DFT results

At the LAK level, rocksalt yttrium monosulfide shows a vL of 5.82 km s⁻¹, a transverse sound velocity of 3.13 km s⁻¹ and a T_Debye of 354 K. In experiments on it, the longitudinal speed of sound is 5794 m/s (NaCl type, polycrystal), the transverse speed of sound is 3.181 km/s (single crystal, isotropic average of ultrasonic single-crystal elastic constants) and the Debye temperature is 370 K (from elastic constants, calculated from measured sound velocities, sound velocity). According to GGA-PBE, scheelite YLF has a vL of 5.61 km s⁻¹, a transverse sound velocity of 2.91 km s⁻¹ and a T_Debye of 417 K. According to PBE+D3, cadmium chromium selenide spinel (remark: D3 may have made this false) has a vL of 4.30 km s⁻¹, a transverse sound velocity of 2.04 km s⁻¹ and a T_Debye of 242 K. As measured, it has a Debye temperature of 237 K (polycrystal, calorimetric, low-temperature heat capacity). According to optB86b-vdW, roquesite (copper indium sulfide) has a vL of 4.65 km s⁻¹, a transverse sound velocity of 2.27 km s⁻¹ and a T_Debye of 270 K. In experiments on it, the Debye temperature is 273 K (T -> 0 K). According to r²SCAN, boron subphosphide (R-3m) has a vL of 13.5 km s⁻¹, a transverse sound velocity of 8.83 km s⁻¹ and a T_Debye of 1400 K. In experiments on it, the Debye temperature is 1160 K (boron carbide type, from elastic constants, sound velocities). According to MS2, rock-salt KCl (Fm-3m) has a vL of 4.06 km s⁻¹, a transverse sound velocity of 2.28 km s⁻¹ and a T_Debye of 234 K. Measurements on KCl (Fm-3m) find a longitudinal speed of sound of 4.09 km/s, a transverse speed of sound of 2.18 km/s (sylvite, isotropic polycrystal average) and a Debye temperature of 230 K (sylvite). According to vdW-DF-cx, tiemannite (mercury selenide) has a vL of 2.87 km s⁻¹, a transverse sound velocity of 1.23 km s⁻¹ and a T_Debye of 132 K. Experimentally, it has a Debye temperature of 151 K. According to optB86b-vdW, hexagonal rhenium diboride has a vL of 7.49 km s⁻¹, a transverse sound velocity of 4.66 km s⁻¹ and a T_Debye of 727 K. In experiments on it, the Debye temperature is 731 K (hexagonal ReB2 type, 295 K, from elastic constants, resonant ultrasound spectroscopy). At the MS2 level, CsSCN (Pnma) shows a vL of 2.46 km s⁻¹, a transverse sound velocity of 1.20 km s⁻¹ and a T_Debye of 128 K. In experiments on it, the Debye temperature is 132 K (from elastic constants, from room-temperature ultrasonic elastic constants). At the GGA-PBE level, beta-iron disilicide shows a vL of 8.42 km s⁻¹, a transverse sound velocity of 5.09 km s⁻¹ and a T_Debye of 722 K. As measured, it has a Debye temperature of 630 K (0 K, calorimetric, heat capacity). At the r²SCAN+U level, Ba2Cu3O4Cl2 (I4/mmm) shows a vL of 4.46 km s⁻¹, a transverse sound velocity of 2.41 km s⁻¹ and a T_Debye of 275 K. At the BEEF-vdW level, fcc iridium (Fm-3m) shows a vL of 5.28 km s⁻¹, a transverse sound velocity of 3.12 km s⁻¹ and a T_Debye of 419 K. Experiment gives it a longitudinal speed of sound of 5380 m/s (fcc, 293 K), a transverse speed of sound of 3050 m/s (fcc) and a Debye temperature of 420 K (calorimetric, fit of specific heat). At the BEEF-vdW level, ytterbium hexaboride (Pm-3m) shows a vL of 6.79 km s⁻¹, a transverse sound velocity of 3.82 km s⁻¹ and a T_Debye of 534 K. In experiments on it, the Debye temperature is 450 K (diffraction, x-ray). At the SCAN level, rhombohedral antimony telluride shows a vL of 2.27 km s⁻¹, a transverse sound velocity of 1.37 km s⁻¹ and a T_Debye of 125 K. Measurements on Sb2Te3 (R-3m) find a longitudinal speed of sound of 2.95 km/s (polycrystal, 300 K, resonant ultrasound), a transverse speed of sound of 1.75 km/s (polycrystal, 300 K, resonant ultrasound) and a Debye temperature of 160 K. At the BLYP level, cesium (Fm-3m) shows a vL of 1.13 km s⁻¹, a transverse sound velocity of 0.534 km s⁻¹ and a T_Debye of 35.4 K. In experiments on Cs (Im-3m), the transverse speed of sound is 590 m/s (295 K). In experiments on Cs (bcc, Im-3m), the longitudinal speed of sound is 1090 m/s (293 K). In experiments on Cs (phase not stated), the Debye temperature is 38 K (low-temperature limit, approximate). At the vdW-DF-cx level, galena (PbS) (Fm-3m) shows a vL of 3.68 km s⁻¹, a transverse sound velocity of 2.06 km s⁻¹ and a T_Debye of 221 K. As measured, it has a longitudinal speed of sound of 4080 m/s (cubic, 298 K), a transverse speed of sound of 1910 m/s, or 1.91 km/s (NaCl type) and a Debye temperature of 229 K (from elastic constants).